Computed values

| Crystal | Space group | System | Theory | Remark | Result | lab value |
|---|---|---|---|---|---|---|
| HfNi5 | F-43m, #216 | gold substitutional on nickel (Au_Ni) (16-fold site), site fraction 1/20 | GGA-PBEsol | doubtful | density of states within about 0.4 eV of the Fermi energy 0.978 states/eV per atom | - |
| beta-Zn2P2O7 | C2/m | - | GGA-PBE | - | formation energy per atom -1.97 eV per atom | Zn2P2O7 (C2/c): formation enthalpy -600 kcal/mol (single crystal, 298.15 K) |
| GeSiO4 | P321, #150 | - | r²SCAN | - | formation energy per atom -2.39 eV per atom | - |
| W2MoSi6 | - | (001)-oriented film, thickness ≈ 10 Å, indexed as {100} in the underlying tetragonal cell, Ta substituted for the outermost W | LDA | - | work function Φ 5.07 eV | - |
| orthorhombic GeS | Pnma | sheet, 3 layers | vdW-DF-cx | - | electron affinity 3.65 eV | GeS (Pnma): electron affinity 4.11 eV (photoemission ionisation energy minus band gap) |
| GaAl4As5 | Imm2, #44 | (100) surface plane, film 4.1 angstroms in thickness | RPBE | - | electron affinity 3.36 eV | - |
| Li2O | Fm-3m, #225 | (311) surface plane, film 12.6 angstroms in thickness | rigid-ion Morse (force field) | - | surface energy per unit area 1.45 J/m² | - |
| 1T-TiTe2 | P-3m1 | neutral Ti vacancy, 27-atom cell | r2SCAN+D3(BJ) | - | average outward displacement of the defect's nearest neighbors -0.026 Å; maximum host-atom displacement 0.087 Å | - |
| ZrTiPt2Si4 | Pm, #6 | - | GGA-PBEsol | - | density of states within about 0.4 eV of the Fermi energy 0.473 states/eV per atom | - |
| NbS2Cl2 | C2/m, #12 | - | GLLB-SC | - | theoretical direct band gap 2.339 eV | - |
| hafnon (HfSiO4) | - | (110) surface plane, film 9.2 angstroms in thickness | LDA | - | surface energy per unit area 1.63 J/m² | - |
| CoCuAl2 | Pmn21, #31 | - | PET-OMat-S (machine-learned potential) | - | Voigt–Reuss–Hill shear modulus 31.62 GPa; aggregate Young's modulus Y (VRH) 88.14 GPa | - |
| MgZnO2 | Cmmm, #65 | (010) surface plane, film 3.9 angstroms in thickness | GGA-PBEsol | doubtful: it includes the strain energy of another functional's geometry | surface energy per unit area 3.36 J/m² | - |
| PbCdS2 | R-3m | (10-10) surface, 4.6 Å film | SCAN | - | electron affinity 3.83 eV | - |
| rutile-type SiO2 | - | neutral fluorine at an interstitial site (F_i), 24-site supercell, μ_Si at the Si-rich limit | SevenNet-l3i5 (machine-learned potential) | - | energy of formation 4.29 eV | - |
| MnNiCl2I2 | Cm | - | LDA | - | max. atomic spin moment ms 4.425 μB | - |
| InGa3As4 | Cm, #8 | (010) surface plane, film 8.3 angstroms in thickness | PET-MAD-S 1.6 (machine-learned potential) | - | surface energy per unit area 0.54 J/m² | - |
| GaAl2As3 | P3m1, #156 | (11-20) surface plane, film 6.0 angstroms in thickness | r2SCAN+D4 | doubtful: it includes the strain energy of another functional's geometry | surface energy per unit area 0.97 J/m² | - |
| SiC | Amm2, #38 | vanadium substitutional on silicon (next to 4 C), ε_biaxial = +3%, strain plane (001) in the ordered-cell basis, doping level 1/16 | GGA-PBEsol | - | lattice parameter along the a axis 3.180 Å; unit cell dimension b 6.475 Å; c-axis lattice parameter 8.804 Å; doped-site bond distance d_avg, averaged over the 4 nearest neighbours 2.046 Å; change in cell volume per atom -0.009 % | - |
| Ga2SeS | P3m1, #156 | isolated sheet, number of layers: 1 | PBE+D3(BJ) | doubtful | electron affinity 3.97 eV | - |
| Mg2ZnO3 | P-1 | neutral Mg vacancy (site 1 of 2), 24-atom cell, from the pure elements | SevenNet-l3i5 (machine-learned potential) | - | energy of formation 7.28 eV | - |
| TiVO4 | Cmmm | (010) surface, 6.5 Å film | RPBE | - | net spin moment 0.17 μB/atom | - |
| SnGe3O8 | P2, #3 | - | rigid-ion Morse (force field) | - | atomic volume 9.9 Å³/atom | - |
| TiCuAl4 | I-4m2, #119 | neutral copper vacancy (V_Cu), calculated in a cell of 24 atoms | GGA-PBEsol | - | density of states within about 0.4 eV of the Fermi energy 0.448 states/eV per atom | - |